Computed values

AlFeLa2O6 (Fm-3m) (at a pressure of 3 GPa) was studied in DFT (PBEsol) (remark: doubtful: the cells may be in different spin or electronic states, so their differences needn't come from the stated change), where its calculated Eg equals 0.00 eV.
Within HSE06 hybrid DFT, HfSiS (P4/nmm) is found to have a calculated Eg of 0.00 eV. As measured, HfSiS (P4/nmm) has a band gap of 0 eV (PbFCl-type tetragonal, metallic, no gap).
monoclinic HfO2 (P21/c) (+3% uniaxial strain along [100], other dimensions held) was studied in DFT (PBE), where its calculated Eg equals 3.92 eV. As measured, unstrained HfO2 (monoclinic, P21/c) has a band gap of 5.8 eV.
Within HSE06@PBE, rock-salt lead(II) telluride is found to have a calculated direct band gap of 0.982 eV. In experiments on it, the smallest direct gap is 0.32 eV (rocksalt, 300 K, direct).
Within optB88-vdW, Mo2Se3Te (P-3m1) is found to have an enthalpy of formation of -0.51 eV per atom.
Within DFT (PBE), Mn4CaCsAs4 (P4/mmm) is found to have an average volume per atom of 22.1 Å³ per atom.
NbAl3O7 (Cmmm) was studied in DFT (PBE), where its calculated Eg equals 1.20 eV.
Within optB88-vdW, NiPdFe6 (P4/mmm) (-4.5% isotropic strain within the (001) plane) is found to have a calculated Eg of 0.00 eV.
CoMnSeTe (P3m1) (under uniaxial strain of +1.5% in the [0001] direction) was studied in DFT (PBEsol), where its average volume per atom equals 17.0 Å³ per atom.
Os2ThSi2 (I4/mmm) (under uniaxial strain of +1.5% in the [001] direction) was studied in r2SCAN meta-GGA, where its average volume per atom equals 17.5 Å³ per atom.
Within DFT (PBEsol), Ga3P2As (I-4m2) is found to have a ρ_calc of 4.580 g/cm³, a mean NN distance of 2.376 Å, an a of 3.899 Å, a length of lattice vector c of 16.50 Å and a mean bond length between the Ga site and its 4 nearest neighbours of 2.386 Å.
Ge2Sb2S5 (Cm) was studied in rev-vdW-DF2, where its average volume per atom equals 24.4 Å³ per atom.
GeSi3C3Sn (P3m1) (+1.2% isotropic strain within the (11-20) plane) was studied in GFN1-xTB (tight binding), where its calculated Eg equals 0.00 eV.
Within DFT (PBEsol), NiCo6Fe2Si3 (I4/mmm) (under uniaxial strain of -1% in the [100] direction) is found to have an average volume per atom of 10.5 Å³ per atom.
Within MACE-MPA-0 (machine-learned potential), Pb2ZrTiO6 (PZT 50/50) (I4/m) (+2.4% isotropic strain within the (001) plane) is found to have an average volume per atom of 14.0 Å³ per atom.
VEu3B7 (Cmcm) was studied in PBE+U, where its net magnetic moment μ equals 1.90 μB/atom.